First-principles data

1. orthorhombic Rh2ZnB (space group Cmcm), (110) surface plane, film 13.9 angstroms in thickness: HISS (remark: doubtful: it includes the strain energy of another functional's geometry) surface formation energy 2.07 J m⁻²
2. Zr3TiSeTe7 (space group P3m1), I substituting for Te (site 6 of 7), 1 in 21: PBEsol DOS near E_F (about ±0.4 eV) 0.482 states/eV per atom
3. orthorhombic Li2Tl (space group Cmcm): r²SCAN-L DOS near E_F (about ±0.4 eV) 0.296 states/eV per atom
4. tetragonal Hf4TiN5 (space group I4/m), (110) surface plane, film 14.9 angstroms in thickness: HSE06 calculated band-gap energy 0.00 eV
5. Mg2Zn3Se2Te3 (space group R3m), (11-20) surface, 4.3 Å film: HSE06 calculated E_g (direct) 3.025 eV
6. NiCr2O4 (space group I41/amd): PBEsol (remark: doubtful) a-axis length 5.807 Å, cell parameter along the c axis 8.208 Å; vs experimental value: a = 5.76, c = 8.5 Å (diffraction)
7. cubic CrFeSi (space group F-43m): SevenNet-0 (machine-learned potential) G_VRH 9.40 GPa, Hill-averaged Young's modulus 27.74 GPa, stiffness matrix element C11 245.7 GPa, stiffness matrix element C12 162.1 GPa, stiffness matrix element C44 0.93 GPa, Voigt-Reuss-Hill Poisson ratio ν_VRH 0.476
8. triclinic Sr2ZnPBi (space group P-1), Sb_Bi, substitution level 1/6: WC calculated maximum gap around the Fermi energy 0.313 eV, calculated energy of the lowest unoccupied state relative to the highest occupied state 0.313 eV
9. tetragonal Zr3Se2 (space group I4/mmm), C_Se, 3.85% C-doped: r2SCAN a-axis length 3.618 Å, cell parameter along the c axis 16.94 Å, average bond length at the dopant site (5 nearest neighbors) 2.325 Å, change in cell volume per atom -0.855 %
10. cubic Cr3Si (space group Pm-3n): PBEsol formation enthalpy -0.40 eV/atom; vs experimental value: formation enthalpy = -33.7 kcal/mol (298 K)
11. tetragonal HfPd2Cu (space group I4/mmm), (100) surface plane, film 5.9 angstroms in thickness: r2SCAN average distance from each atom to its closest neighbor 2.726 Å, height difference between the highest and lowest nuclei in the film 3.897 Å, minimum interatomic distance 2.697 Å
12. Ta3B2 (space group P4/mbm), V substituting for Ta (12-fold site), 1 in 18: rMS-RPBEl (remark: doubtful: it includes the strain energy of another functional's geometry) energy of substitution -0.28 eV
13. hexagonal Y2RuIn3 (space group P63/mmc): r2SCAN a-axis length 5.822 Å, cell parameter along the c axis 9.178 Å, ρ 7.682 g/cm3, average distance from each atom to its closest neighbor 2.975 Å, minimum interatomic distance 2.835 Å
14. trigonal Na2SO3 (space group P-3): sX-LDA calculated maximum gap around the Fermi energy 6.074 eV, calculated energy of the lowest unoccupied state relative to the highest occupied state 6.074 eV
15. ZrSnS3Se (space group Pmn21), sheet, 2 layers: HSE06+D3 calculated band-gap energy 0.92 eV
16. Sr2PtNSb (space group P4/mmm), neutral Sb vacancy, 30-atom cell: HSE06 DOS near E_F (about ±0.4 eV) 0.207 states/eV per atom
17. orthorhombic RbLiZnTeS (space group C2221): optB86b-vdW (remark: doubtful: it includes the strain energy of another functional's geometry) formation energy referenced to the I-4m2 phases of RbLiZnTe2 and RbLiZnS2 28.00 meV per atom
18. MoPt2SiGe2 (space group Pmc21), (010) surface, 9.3 Å film: PBEsol DOS near E_F (about ±0.2 eV) 0.528 states/eV per atom
19. monoclinic TaNi2Te3 (space group P21/m), ultrathin sheet, 2 layers thick: r²SCAN+D3(BJ) calculated band-gap energy 0.00 eV
20. cubic MgScCu2 (space group Fm-3m), (110) surface plane, film 8.9 angstroms in thickness: HSE06 calculated band-gap energy 0.00 eV
21. tetragonal Cs2TaBrI5 (space group I4mm), Te_Br, substitution level 1/4: optB88-vdW DOS near E_F (about ±0.4 eV) 0.674 states/eV per atom
22. tetragonal YPt2Pd (space group P4/mmm), Vac_Y⁰, supercell of 32 atoms: PBEsol DOS near E_F (about ±0.4 eV) 0.808 states/eV per atom
23. β-UCdO4, (010) surface plane, film 7.1 angstroms in thickness: HSE06 calculated band-gap energy 3.81 eV
24. orthorhombic InAl3P2Sb2 (space group Cmm2): HSE06 a-axis length 8.321 Å, cell parameter along the b axis 8.382 Å, cell parameter along the c axis 5.928 Å